## KZnP [P6<sub>3</sub>/mmc]
r2SCAN results
volume per atom: 24 Å3/atom
experimental value: volume = 24.48 Å³/atom (diffraction)

## Gd<sub>2</sub>Os<sub>2</sub>I [P-6m2]
r2SCAN results
volume per atom: 27 Å3/atom

## Ca<sub>3</sub>AlP<sub>3</sub> [Cmce]
r2SCAN results
volume per atom: 23 Å3/atom

## NaMgAlF<sub>6</sub> [P312]
r2SCAN results
volume per atom: 12 Å3/atom